Formula & Symmetry & Case & Theory & Remark & Result & expt. \\
\hline
rutile iridium(IV) oxide & - & under an applied pressure of 6 GPa & GGA-PBEsol & - & relative volume variation -1.941 % & - \\
strontium (Sr) & #225 & - & r²SCAN & - & isotropic shear modulus μ (Hill approximation) 5.88 GPa; Hill-averaged Young's modulus 15.17 GPa; C11 15.12 GPa; C12 10.50 GPa; C44 10.78 GPa & shear modulus 6.03 GPa (α (A1), 298 K), Young's modulus 15.7 GPa, C11 17 GPa (from measured phonon spectra), C12 9.9 GPa (single crystal, 298 K), C44 9.9 GPa (from measured phonon spectra) \\
YGa$_{2}$ & #191 & - & GGA-PBE & - & cell volume per atom 21.2 Å³ per atom & volume 21.10 Å³/atom (diffraction) \\
SrPbSe2 & P4/mmm & - & GGA-PBEsol & - & cell volume per atom 29.1 Å³ per atom & - \\
ZrNb3C4 & Pmmm & - & PET-MAD-S 1.6 (machine-learned potential) & - & B$_{0}$ 270 GPa & - \\
Mo$_{2}$RhAl$_{5}$ & #123 & - & GGA-PBEsol & - & bulk resistivity at room temperature 66.8 micro-ohm cm & - \\
Cr$_{3}$Mo & #225 & - & GGA-PBEsol & - & cell volume per atom 12.2 Å³ per atom & - \\
CdMg$_{2}$N$_{2}$ & #164 & - & HSE & - & calculated smallest direct gap 1.886 eV & - \\
TiMo$_{2}$ & #139 & - & r2SCAN+rVV10 & - & cell volume per atom 15.7 Å³ per atom & - \\
CaGaC & #129 & - & SevenNet-l3i5 (machine-learned potential) & without LO-TO splitting & ω$_{max}$(Γ) 696 1/cm & - \\
ordered Ga$_{0.5}$Al$_{0.5}$N & #156 & +2% isotropic strain within the (0001) plane & PET-OMAD-S (machine-learned potential) & - & energy relative to the unstrained structure 11.42 meV per atom; average in-plane stress (tensile positive) 8.105 GPa & - \\
antifluorite dimagnesium silicide & - & -2.25% strain along [110], no Poisson relaxation & r²SCAN & - & energy relative to the unstrained structure 4.449 meV per atom; stress along the uniaxial loading direction (positive for tension) -3.057 GPa & - \\
AgCuAl & #216 & - & PET-OMat-S (machine-learned potential) & - & formation enthalpy 0.10 eV per atom & - \\
T2-MgAl$_{2}$C$_{2}$ & #164 & +2% strain along [11$\bar{2}$0], no Poisson relaxation & mBJ & - & average electron effective mass 0.40 m_0 & - \\
V$_{3}$NbN$_{4}$ & #123 & - & r²SCAN & - & density 6.767 g/cm^3; mean nearest-neighbour (NN) spacing 2.030 angstrom; cell length a 2.977 angstrom; cell length c 8.355 angstrom; avg. NN distance at the V site (6 neighbors) 2.094 angstrom & - \\
antifluorite disodium telluride & - & -1.6% isotropic strain within the (001) plane & PBE0@PBE & - & calculated smallest direct gap 3.568 eV & - \\